Compound  Symmetry  Method  Bulk modulus [GPa]  lab value
beta-gallium monosulfide  P6₃/mmc, #194  r²SCAN+D3, Reuss's bound, as under hydrostatic pressure  29  bulk modulus = 37 GPa
hexagonal Bi₂Ge₃O₉  P6₃/m, #176  vdW-DF-cx  52  -
Tl2SeO4  Pnma  r2SCAN meta-GGA  24  -
C15 yttrium dialuminide  -  PET-OMat, Reuss's bound at 300 K, on a structure that the potential relaxed and DFT didn't  72  bulk modulus = 80 GPa
corundum-type dititanium trioxide  R3̄c, #167  SCAN  234  bulk modulus = 207.29 GPa (α-Al2O3 type, 300 K, adiabatic, Hill average of single-crystal constants, ultrasonic pulse)
tetragonal barium tungsten oxide  -  vdW-DF-cx, under hydrostatic pressure  62  bulk modulus = 52 GPa (scheelite, 300 K, powder x-ray diffraction under pressure)
trigonal lithium calcium aluminium fluoride (LiCaAlF₆)  P3̄1c, #163  rVV10  73  -
monoclinic AgAuTe₄  P2/c, #13  HSEsol, Reuss's bound, as under hydrostatic pressure  36  bulk modulus = 41.1 GPa (low-pressure monoclinic P2/c, single crystal, 300 K, high-pressure XRD)